NbVS4 (No. 65), +3% isotropic strain within the (001) plane by DFT (LDA) → net magnetic moment μ 0.05 μB per atom
B1 NaF, [110] axis strained uniaxially by +1% by DFT (LDA) → calculated minimum vertical band gap 6.429 eV; vs lab value: unstrained NaF (Fm-3m): band gap 11.5 eV
3C-SiC (F-43m), +0.5% biaxial strain in the (001) plane by MACE-MPA-0 (machine-learned potential) → V/N 10.6 Å3/atom; vs lab value: unstrained SiC (F-43m): volume 10.35 Å³/atom (diffraction)
zinc-blende PbSe by DFT-PBE → V/N 41.1 Å3/atom; vs lab value: PbSe (Fm-3m): volume 28.45 Å³/atom (120 K, diffraction)
CsLaZr2O6 (Amm2), -3% uniaxial strain along [010] by DFT-PBE → length of lattice vector a 8.469 Å, length of lattice vector b 5.763 Å, lattice constant c 6.044 Å, crystal density 6.196 g/cm^3, average nearest-neighbour interatomic distance 2.203 Å, shortest Cs–neighbor distance in the first coordination shell 2.881 Å
PbGeSSe (No. 160) by GW (G0W0@PBE) → calculated energy gap 0.23 eV
ordered Ge0.125Si0.875C (No. 6) by DFT-PBE → V/N 10.8 Å3/atom
Cu3TeS3Cl (No. 160) by PBE+D3(BJ) → calculated minimum vertical band gap 0.906 eV
ordered Sn0.25Si0.25Ge0.5 (No. 160), [0001] axis strained uniaxially by +1.6% by GFN1-xTB (tight binding) → E_strained − E_unstrained 2.042 meV per atom, uniaxial stress (tension positive) 1.488 GPa
V5Ba5O14 (No. 164) by PBE+U → net magnetic moment μ 0.21 μB per atom
Cr2AlAs (P21), +1.5% biaxial strain in the (100) plane by DFT-PBEsol → maximum first-shell bond length around aluminum 3.080 Å, strain perpendicular to the (100) plane -1.012 %
ordered AlTe0.5Se0.5, 2D sheet by DFT-PBEsol → average nearest-neighbour interatomic distance 2.516 Å, thickness excluding van der Waals radii 5.267 Å, length of lattice vector a 3.897 Å, length of lattice vector b 20.14 Å, mean bond length between the Al site and its 4 nearest neighbours 2.562 Å